{"formula": "tetragonal In3Ta5", "sg": "P4/mmm", "xc": "GGA-PBE", "volume [Å³ per atom]": 22}
{"formula": "triclinic MnF4", "sg": "P-1", "xc": "r²SCAN+U", "density [g/cm³]": 3.72}
{"formula": "cubic SnF3", "sg": "Pm-3m", "xc": "GGA-PBE", "density [g/cm³]": 3.61, "energy above competing phases [meV/atom]": 107, "cohesive energy [eV/atom]": 3.97, "states at Fermi level [per eV per atom]": 0.18}
{"formula": "orthorhombic TiLuO3", "sg": "Pnma", "xc": "r²SCAN+rVV10", "computed least direct gap [eV]": 0.37}
{"formula": "monoclinic Mn2O4H", "sg": "Cc", "xc": "r²SCAN+U", "computed band gap [eV]": 0.0}
{"formula": "tetragonal ordered Ba0.2Sr0.6Ca0.2O", "sg": "I4mm", "xc": "r²SCAN+rVV10", "net magnetic moment [μB per atom]": 0.0}
{"formula": "corundum-type Ta2Mg4O9", "xc": "HSE06 hybrid DFT", "volume [Å³ per atom]": 11, "measured": "volume = 10.82 Å³/atom (diffraction)"}
{"formula": "hexagonal Pt3La7", "sg": "P6_3mc", "xc": "r2SCAN meta-GGA", "volume [Å³ per atom]": 31}
{"formula": "monoclinic Bi2NBr2F", "sg": "Pm", "xc": "HSE06 hybrid DFT", "computed least direct gap [eV]": 2.51}
{"formula": "Cu4NiO5", "sg": "C2/m", "xc": "r2SCAN meta-GGA", "formation energy [eV per atom]": -0.7}
{"formula": "orthorhombic Zn3PdGd6", "sg": "Immm", "xc": "r2SCAN meta-GGA", "formation energy [eV per atom]": -0.3}
{"formula": "trigonal BiSI", "sg": "P3m1", "xc": "r²SCAN+D4", "computed least direct gap [eV]": 2.29, "measured": "BiSI (Pnma): smallest direct gap = 1.63 eV (room-temperature photoluminescence peak)"}